Simulation summary

r2SCAN meta-GGA gives tetragonal ReMo [P42/mmc, No. 131] a ΔE_f of 0.02 eV/atom.
r2SCAN meta-GGA predicts that orthorhombic AlMg2Y2LiB12 [Pmc21, No. 26] has a ΔE_f of -0.42 eV/atom.
r²SCAN, at 300 K with vibrations gives 3R-ScCuO2 a V(300 K) from r2SCAN with phonon contributions of 12.80 Å³/atom. When it is measured, the volume is 12.75 Å³/atom (diffraction).
r2SCAN meta-GGA gives rhombohedral W3Ti [R-3m, No. 166] a bulk modulus B of 259 GPa.
r2SCAN meta-GGA predicts that hexagonal Al2Be3Fe [P63/mmc, No. 194] has a ΔE_f of -0.10 eV/atom.
r²SCAN's bands fitted to HSE06's (with spin-orbit coupling) gives Li3Ti5Co3Ni2Ge5 [I-4m2] (temperature: 600, bands: hse06, doping: 21) a HSE06+SOC band gap of the bands used (negative for band overlap) of 1.25 eV.
Boltzmann equation in PET-MAD, on a structure that the potential relaxed and DFT didn't gives tetragonal CuTlO [I4/m, No. 87] (temperature: 300) a relative coherence contribution to the lattice thermal conductivity at 300 K (BTE, machine-learned potential) of 19.64 %, a relative weight of the four-phonon channel in the scattering of phonons that carry heat, from MLIP-based Boltzmann transport at 300 K of 31.3 %, a κ-weighted median phonon MFP (MLIP, BTE, 300 K) of 9.4 nm, an aa component of the lattice thermal conductivity tensor at 300 K (phonon Boltzmann equation, ML interatomic potential) of 0.67 W/(m·K), a BTE-calculated LTC along the b axis at 300 K using a machine-learning force field (MLFF) of 0.67 W/(m·K) and a κ_ph ∥ c (300 K, BTE, ML potential) of 0.80 W/(m·K).
Meep, on r²SCAN with the gap of HSE06 gives orthorhombic GeOS [I212121, No. 24] a polarization extinction ratio (PER) of the wire grid at 193 nm of 36.1 dB and a WGP transmittance at 193 nm of 29 %.
HSE06 hybrid DFT gives tetragonal ZnGe7As2 [I-4m2, No. 119] a theoretical energy band gap of 0.16 eV.
DD-RSH-CAM predicts that Be7SiN6 [P42/nnm] has a theoretical energy band gap of 4.77 eV.
r2SCAN meta-GGA predicts that LuNi2CuZn2 [Cmmm] has a net spin moment of 0.00 μ_B/atom.
r2SCAN meta-GGA gives hexagonal OsRuB4 [P-6m2, No. 187] a volume per atom of 9.0 Å³/atom.
r²SCAN+rVV10 predicts that the rhombohedral MoB2S4(0001) surface [R-3m, No. 166] has an E_surf of 0.16 J/m².
r2SCAN meta-GGA gives BiTiWO6 [R3] a volume per atom of 12.9 Å³/atom.
r²SCAN+U predicts that Mg30FeVO32 [P4/mmm] (remark: the magnetic order is undecided) has a net spin moment of 0.11 μ_B/atom.
r²SCAN+rVV10 predicts that tetragonal Na4TeI2 [I4/mmm, No. 139] has a modulus of rigidity (G) of 7.8 GPa and an elastic modulus of 20 GPa.